Simulation summary

ordered Hf0.5Zr0.5S2 (P4/nbm, no. 125) by DFT-PBEsol → volume 19.9 Å³ per atom
Cd6S5Se (P3m1, no. 156) by SevenNet-0 (machine-learned potential) → volume 26.9 Å³ per atom
lanthanum yttrium scandium oxide (La2YSc3O9) (P-3m1, no. 164) by MACE-MPA-0 (machine-learned potential) → volume 13.5 Å³ per atom
TaW6Mo intermetallic (R-3m, no. 166), applied [0001]–[1-100] shear of +2.25% by DFT-PBEsol → computed band gap 0.00 eV
γ-CuBr (F-43m), +1% biaxial strain in the (001) plane by GFN1-xTB (tight binding) → volume 24.6 Å³ per atom [lab value: unstrained CuBr (F-43m): volume 23.03 Å³/atom (diffraction)]
B1 silicon carbide by DFT-PBE (remark: doubtful: it includes the strain energy of another functional's geometry) → energy relative to the R3m structure 742.6 meV/atom
tetragonal Bi2Pd, [110] axis strained uniaxially by -2.4% by PBE+D3(BJ) → volume 23.9 Å³ per atom [lab value: unstrained Bi2Pd (I4/mmm): volume 24.46 Å³/atom (diffraction)]
ZrFe4Al8 intermetallic (I4/mmm, no. 139), (110)-layered antiferromagnetic order by LAK → density of states within about 0.4 eV of the Fermi level 0.431 states/eV per atom, largest spin moment on one atom 2.162 μB
indium monosulfide (C2/m, no. 12), (001) plane strained biaxially by +1% by PBE+D3(BJ) → lattice constant a 11.81 Å, lattice constant b 4.013 Å, lattice constant c 4.153 Å, density 5.308 g/cm³, mean distance to the nearest neighbour 2.556 Å, shortest distance from In to its first shell of neighbours 2.556 Å [lab value: unstrained InS (Pnnm): density 5.18 g/cm³]
ordered Sc0.75Ga0.25N (Pm, no. 6) by revPBE → computed smallest direct gap 1.452 eV
Hg6SSe5 (P3m1, no. 156) by DFT-PBEsol → lowest optical phonon at the zone centre (negative if imaginary) 16.28 cm⁻¹
AlGa7PAs7 (Cm) by MACE-MPA-0 (machine-learned potential) → formation energy -0.38 eV per atom
barium titanium tin oxide (Ba2TiSnO6) (Amm2, no. 38), uniaxial strain ∥ [100]: +2.4%, transverse dimensions constant by DFT-PBEsol → computed band gap 1.94 eV
scandium phosphide (Sc3P2) (P4/m, no. 83), (001) plane strained biaxially by -1% by DFT-PBE → density of states within about 0.4 eV of the Fermi level 0.834 states/eV per atom, energy relative to the unstrained cell 2.501 meV/atom, mean in-plane stress, positive in tension -2.007 GPa
HfGeZr2Se8 (P-42m, no. 111) by SevenNet-l3i5 (machine-learned potential) (remark: without LO-TO splitting) → highest zone-center phonon frequency 201 cm⁻¹
Pt2S2SeTe (Cm, no. 8), [010] axis strained uniaxially by -1% by PBE+D3(BJ) → density of states within about 0.4 eV of the Fermi level 0.250 states/eV per atom, energy relative to the unstrained cell 0.813 meV/atom, uniaxial stress, positive in tension -1.316 GPa
gallium aluminum nitride (Ga2AlN3) (P3m1, no. 156), [11-20] axis strained uniaxially by -2.4% by DFT (LDA) → volume 10.6 Å³ per atom
TiSi2O6 (C222, no. 21), (001) plane strained biaxially by +1% by PBE0 → computed smallest direct gap 6.623 eV
Ti2N2O (Cmc21, no. 36), (010) plane strained biaxially by +1.5% by AM05 → mean electron effective mass 0.98 electron masses
L10 iron platinum by WC → computed band gap 0.00 eV
Ti (Fm-3m) by PET-MAD-S 1.6 (machine-learned potential) → longitudinal speed of sound in a polycrystal 5.019 km/s, transverse speed of sound in a polycrystal 2.123 km/s, elastic Debye temperature 274.0 K [lab value: Ti (P63/mmc): longitudinal speed of sound 6.1 km/s (isotropic); Ti (phase not stated): transverse speed of sound 3125 m/s (polycrystal, 293 K, isotropic, unbounded solid), Debye temperature 420 K (low temperature limit)]
ordered Hf0.75Zr0.25O2 (C222, no. 21) by PET-OMat-S (machine-learned potential) → lowest optical phonon at the zone centre (negative if imaginary) 112.5 cm⁻¹
WC (F-43m) by DFT-PBE → density 12.55 g/cm³, mean distance to the nearest neighbour 2.034 Å, lattice constant a 4.697 Å, mean distance from the W site to its 4 nearest neighbours 2.034 Å [lab value: WC (hexagonal, P-6m2): density 15630 kg/m³]
CoNiCu intermetallic (I4mm, no. 107) by EAM (force field) → volume 11.3 Å³ per atom